First-principles data

- Ti4Mn4N in R-3m: GGA-PBEsol theoretical band gap 0.00 eV
- B-type Sm2O3: r2SCANh (remark: 4f levels left out) theoretical band gap 5.10 eV; vs expt.: Sm2O3 (B-form, C2/m): optical gap 5.04 eV (film, 298 K, UV absorption edge)
- RuSiO3 in C2/c, no spin: r²SCAN theoretical band gap 0.49 eV
- SnAg6Co in P3: r²SCAN theoretical band gap 0.00 eV
- spinel MgSc2Se4 in Fd-3m: r²SCAN theoretical band gap 1.53 eV; vs expt.: band gap 2.3 eV (powder, optical absorption)
- Be7C2N2 in P-4m2: r²SCAN theoretical band gap 2.30 eV
- Gd2NF3 in Ibam: HSE theoretical band gap 4.05 eV
- ScPS4 in C2/m: HSE theoretical band gap 2.41 eV
- Mo3VMgN6 in P-6c2: GGA-PBEsol theoretical band gap 0.00 eV
- CaSrSi2F12 in P2: HSE theoretical band gap 9.93 eV
- Cs35Au36 in Pmm2: r²SCAN theoretical band gap 0.00 eV
- Cu3Ni2Fe3 in P4mm: r²SCAN theoretical band gap 0.00 eV
- CdBaSe2 in Pnma: HSE theoretical band gap 2.07 eV
- RuY2O7 in P21: r2SCAN+rVV10 theoretical band gap 0.77 eV
- RuBiLaO5 in Pnma: r2SCAN+rVV10 theoretical band gap 0.60 eV
- Tl2O3 in R-3: HSE theoretical band gap 0.16 eV; vs expt.: Tl2O3 (avicennite, Ia-3): band gap 1.6 eV